CrVTe2I (Pnma), transition: Curie; PBE force theorem, mean field; mean-field T$_{C}$ from force-theorem exchange parameters 296 K
NaLaCdF$_{6}$ (P3, no. 143); HSE06; net magnetic moment μ 0.0 μB/atom
Na$_{2}$FeNbO$_{6}$ (P2$_{1}$/c, no. 14); PBE; net magnetic moment μ 0.0 μB/atom
NaHSO$_{4}$·H$_{2}$O (Cc, no. 9); an optimally tuned hybrid (PBE-based); calculated lowest direct band gap minus fundamental band gap from the optimally tuned hybrid 0.00 eV; short-range HFX fraction α$_{SR}$ (tuned) 44.2 %; spatial spread of the Wannier orbital on which the hybrid functional is tuned 3.00 Å²
Ti$_{2}$NiCu (Pmma, no. 51); PBE; average volume per atom 14 Å³/atom
Rb$_{2}$GeBr$_{4}$ (I4/mmm, no. 139); r2SCAN; net magnetic moment μ 0.0 μB/atom
Fe6GaGe (Fm-3m); r2SCAN; largest site-resolved magnetic moment 2.65 μ_B; spontaneous magnetization 1.79 T; absolute DOS spin polarization at E$_{F}$ 8 %; energetic preference for ferromagnetism over the lowest-lying alternative ordering 158 meV per magnetic atom
Tl$_{4}$HgTe$_{2}$Se (Iba2, no. 45); r²SCAN+rVV10; shear modulus 10 GPa; tensile modulus 26 GPa
WNiB$_{2}$ (Pnma, no. 62); PBE; calculated density 11.84 g/cm^3; E$_{coh}$ per atom 6.75 eV/atom; total DOS at the Fermi energy 0.24 per eV per atom
BaFe$_{2}$S$_{3}$ (Cmcm, no. 63); HSE06; calculated band gap E$_{g}$ 2.1 eV [experimental value: band gap 0.16 eV (Arrhenius fit of resistivity)]
Na$_{2}$TiSe$_{3}$ (C2/m, no. 12); HSE06+D3; formation energy from the elements -1.3 eV/atom
In$_{2}$AlBr$_{6}$ (P$\bar{4}$, no. 81); HSE06; calculated lowest direct bandgap 3.26 eV
LiNiN (P21/c); r²SCAN+rVV10 (remark: the magnetic order is undecided); net magnetic moment μ 0.0 μB/atom
SbSeI (P3m1); r²SCAN+rVV10; formation energy from the elements -0.3 eV/atom [experimental value: SbSeI (Pnma): formation enthalpy -77.31 kJ/mol (powder, 298 K, electromotive force)]
Mg$_{3}$Hf$_{2}$Ta$_{2}$S$_{8}$ (Cm, no. 8); r2SCAN; calculated band gap E$_{g}$ 0.4 eV
TiNi$_{3}$Rh$_{3}$B$_{3}$ (P6$_{3}$mc, no. 186); r2SCAN; average volume per atom 11 Å³/atom